According to RPBE, Co3InN [Pm-3m] (-2% uniaxial strain along [111]) has a net magnetic moment μ of 0.6 μB/atom.

At the MACE-MPA-0+D3(BJ) (machine-learned potential) level, LiNbS3 [R3c] shows a minimum optical phonon frequency ω_min at the Γ point (imaginary modes negative) of 50.33 cm-1.

At the GFN1-xTB (tight binding) level, rock-salt PbSe [Fm-3m] (+2% biaxial strain in the (001) plane) shows a volume per atom of 27 Å³ per atom. In the lab, unstrained PbSe (Fm-3m) shows a volume of 28.67 Å³/atom (298 K, diffraction).

According to rigid-ion Morse (force field), ZnSiO3 [R32] (+4.5% uniaxial strain along [11-20]) has a strain-induced change in total energy of 8.945 meV/atom and a uniaxial normal stress (compression negative) of 5.414 GPa.

According to PET-OMat-S (machine-learned potential), Co4GaGe3 [Pmc2_1] (at 1.5 GPa) has a volume per atom of 13 Å³ per atom.

At the PBEsol level, ψ-Au3In2 shows a formation energy of -0.2 eV per atom.

At the WC level, PdNiIn [P4/nmm] shows a computed band gap of 0.0 eV.

According to PBE, ScGa3Al2N6 [Cm] (+0.75% uniaxial strain along [100]) has a strain-induced change in total energy of 0.435 meV/atom and a uniaxial normal stress (compression negative) of 1.659 GPa.

According to PET-OMAD-S+D3(BJ) (machine-learned potential), InGaTe2 [P-3m1] has a minimum optical phonon frequency ω_min at the Γ point (imaginary modes negative) of 22.19 cm-1.

According to PET-OMat-S (machine-learned potential), ScGaAlN3 [P3m1] has a c44 of 46.89 GPa.

At the rev-vdW-DF2 level, 2H-tungsten ditelluride [P6_3/mmc] shows a crystallographic density Dx of 9.541 g/cm^3, a mean nearest-neighbor separation of 2.737 angstrom, a cell parameter a of 3.536 angstrom, a unit cell dimension c of 14.12 angstrom and an average nearest-neighbor distance at the 3-coordinate Te site of 2.737 angstrom. In the lab, WTe2 (Pmn21) shows a density of 9.43 g/cm³.

According to HSE06@PBE, SnSSe [P6_3mc] has a computed band gap of 1.2 eV. In the lab, SnSSe (alloy, P-3m1) shows a band gap of 1.59 eV (nanostructure, diffuse reflectance).

At the MACE-MPA-0 (machine-learned potential) level, InGa3P4 [P3m1] shows a formation energy of -0.3 eV per atom.

At the PBE level, ScAuAl [F-43m] shows a density of states N(E) averaged over approximately EF ± 0.2 eV of 1.283 states/eV per atom and an average band velocity magnitude at EF of 2.211 10⁵ m/s.

At the PBE level, MgMnGe [P4/nmm] (-0.75% uniaxial strain along [001]) shows a volume per atom of 16 Å³ per atom. In the lab, unstrained MgMnGe (P4/nmm) shows a volume of 17.14 Å³/atom (diffraction).

According to r²SCAN, HgZn3S4 [Pm] (remark: without LO-TO splitting) has a highest phonon wavenumber at q = 0 (without LO–TO splitting) of 340 cm-1.

At the PBEsol level, MoReS2Se2 [P-6m2] shows a density of states N(E) averaged over approximately EF ± 0.2 eV of 0.521 states/eV per atom and a maximum atom-resolved spin moment of 0.000 μB.

According to PBE, LaScAl2O6 [Imm2] has a minimum optical phonon frequency ω_min at the Γ point (imaginary modes negative) of -114.1 cm-1, an average ε∞ of 4.582 and a mean long-wavelength refractive index of 2.141.

According to PET-MAD-S 1.6 (machine-learned potential), Hf2Ge [I4/mcm] (-1.5% biaxial strain in the (100) plane) has a strain-induced change in total energy of 6.862 meV/atom and a mean biaxial stress (tension positive) of -3.960 GPa.

At the GW (G0W0 from PBEsol) level, MgZnSeTe [Pmm2] shows a computed band gap of 2.3 eV.

According to LDA, a two-dimensional (2D) nanosheet of molybdenum ditelluride (-1% biaxial strain in its plane) has an electron affinity χ of 3.9 eV.

According to GFN1-xTB (tight binding), Pb2Bi2Se5 [P-3m1] (-2% biaxial strain in the (0001) plane) has a strain-induced change in total energy of 5.443 meV/atom and a mean biaxial stress (tension positive) of -1.681 GPa.

According to PBE+D3(BJ), FeSbS4 [Cm] has a net magnetic moment μ of 0.0 μB/atom.

According to PBEsol, Co3Cu4 [R-3m] has a volume per atom of 11 Å³ per atom.